rhombohedral BaPt<sub>3</sub> (space group #166) was studied in HSE06, where its theoretical energy band gap equals 0.00 eV.
Within vdW-DF3-opt1, rhombohedral HfSeH<sub>2</sub> (space group #160) is found to have an atomic volume of 11.8 Å^3/atom.
monoclinic TiZr<sub>3</sub>SeTe<sub>7</sub> (space group #6) was studied in SOGGA (remark: doubtful: it includes the strain energy of another functional's geometry), where its formation energy equals -0.85 eV atom⁻¹.
Within MACE-MPA-0 (machine-learned potential), Cr2WNi9 (space group P-3m1) is found to have a VRH shear modulus G of 95.43 GPa, a Young's modulus E in the Hill approximation of 246.8 GPa, a highest Γ-point phonon frequency of the simulation cell of 244.6 cm⁻¹, a ΔE<sub>mix</sub> vs. Pm-3m CrNi<sub>3</sub> and Pm-3m WNi<sub>3</sub> of -29.32 meV atom⁻¹, a Poisson's ratio (Voigt–Reuss–Hill average) of 0.293 and a v<sub>L</sub> (polycrystal) of 5.791 km s⁻¹.
tetragonal BeAu<sub>2</sub>SiSe<sub>4</sub> (space group #121) was studied in r²SCANh, where its atomic volume equals 22.0 Å^3/atom.
monoclinic CdHg<sub>3</sub>SSe<sub>3</sub> (space group #6) was studied in PET-MAD-S 1.6 (machine-learned potential), where its bulk modulus K equals 49 GPa.
Within SevenNet-0 (machine-learned potential), monoclinic Pd<sub>2</sub>AgAu (space group #10) is found to have an atomic volume of 16.7 Å^3/atom.
monoclinic BaMg<sub>2</sub>SbBi (space group #8) was studied in HSE06, where its theoretical energy band gap equals 1.25 eV.
rhombohedral YIn<sub>3</sub>GaN<sub>5</sub> (space group #160) was studied in r²SCAN-L, where its theoretical energy band gap equals 0.40 eV.
Within GGA-PBEsol, orthorhombic Sc<sub>2</sub>SnTe<sub>4</sub> (space group #65) is found to have a formation energy of -0.85 eV atom⁻¹.
As measured, Co2P2O7 (C2/m) has a volume of 11.36 Å³/atom (298 K, diffraction). Within r²SCAN, Co2P2O7 (space group C2/m) is found to have an atomic volume of 10.8 Å^3/atom.
Within LDA, BiInS3 (space group Cmc21) is found to have an electron effective mass of 0.55 m₀.
trigonal CaSc<sub>2</sub>Te<sub>3</sub> (space group #164) (keeping the CaY<sub>2</sub>Te<sub>3</sub> lattice) was studied in r²SCAN, where its near-Fermi-level density of states (DOS, window half-width ≈ 0.2 eV) equals 0.508 states/eV per atom, its orientationally averaged unscreened plasma frequency equals 2.546 eV, its Drude ħω_p (ab-plane component) equals 3.048 eV, its ħω_p,c equals 0.933 eV, its directionally averaged resistivity–mean free path product equals 31.65 10⁻¹⁶ Ω m² and its basal-plane ρλ equals 22.04 10⁻¹⁶ Ω m².
SrCaS2 (space group R-3m) was studied in HSE06, where its theoretical smallest valence-to-conduction band gap at the same k-point equals 4.123 eV.
tetragonal Pd<sub>2</sub>CuIn (space group #139) was studied in PET-OMat-S (machine-learned potential), where its formation energy equals -0.41 eV atom⁻¹.
Within HSE06, Y4AsBiSb2 (space group Cmmm) (-3.6% biaxial strain in the (001) plane) is found to have a near-Fermi-level density of states (DOS, window half-width ≈ 0.2 eV) of 0.096 states/eV per atom, a strain energy of 32.64 meV atom⁻¹ and a mean in-plane normal stress in the tension-positive convention of -5.390 GPa.
Within GGA-PBEsol, La2IrPd (space group Amm2) is found to have a ρ(300 K) of 21.5 μΩ-cm.
Within PET-MAD-S 1.6 (machine-learned potential), tetragonal MgAlGaSnAs<sub>4</sub> (space group #82) is found to have a VRH shear modulus G of 29.73 GPa, a Young's modulus E in the Hill approximation of 76.33 GPa, a highest Γ-point phonon frequency of the simulation cell of 332.2 cm⁻¹, a ΔE<sub>mix</sub> vs. I-42m MgGa<sub>2</sub>SnAs<sub>4</sub> and I-42m MgAl<sub>2</sub>SnAs<sub>4</sub> of 0.863 meV atom⁻¹, a Poisson's ratio (Voigt–Reuss–Hill average) of 0.284 and a v<sub>L</sub> (polycrystal) of 4.710 km s⁻¹.
tetragonal Sc<sub>2</sub>Te (space group #139) (-3% equibiaxial strain in (001)) was studied in GGA-PBEsol (remark: without LO-TO splitting), where its ω<sub>max</sub>(Γ) equals 308 cm⁻¹.
hexagonal LaY<sub>3</sub> (space group #187) was studied in HSE06, where its near-Fermi-level density of states (DOS, window half-width ≈ 0.2 eV) equals 1.319 states/eV per atom, its mean Fermi speed equals 2.921 10⁵ m/s, its VRH shear modulus G equals 22.60 GPa, its Young's modulus E in the Hill approximation equals 56.30 GPa, its single-crystal elastic constant C11 equals 68.47 GPa and its single-crystal elastic constant C12 equals 27.28 GPa.
Within GGA-PBEsol, tetragonal MgYPt<sub>2</sub> (space group #123) is found to have a single-crystal elastic constant C13 of 102.5 GPa, a single-crystal elastic constant C33 of 186.8 GPa, a single-crystal elastic constant C44 of 45.68 GPa, an orientationally averaged unscreened plasma frequency of 5.441 eV, a Drude ħω_p (ab-plane component) of 6.018 eV and a directionally averaged resistivity–mean free path product of 15.20 10⁻¹⁶ Ω m².
Within r²SCAN, rhombohedral Li<sub>2</sub>MgZnN<sub>2</sub> (space group #160) (shear strain of +3% between the [11-20] and [1-100] directions) (remark: without LO-TO splitting) is found to have an ω<sub>max</sub>(Γ) of 568 cm⁻¹.
cubic Mo<sub>2</sub>Ru (space group #227) was studied in N12, where its theoretical energy band gap equals 0.00 eV.
tetragonal MgAl<sub>2</sub>Se<sub>4</sub> (space group #121) was studied in GGA-PBEsol, where its atomic volume equals 24.7 Å^3/atom.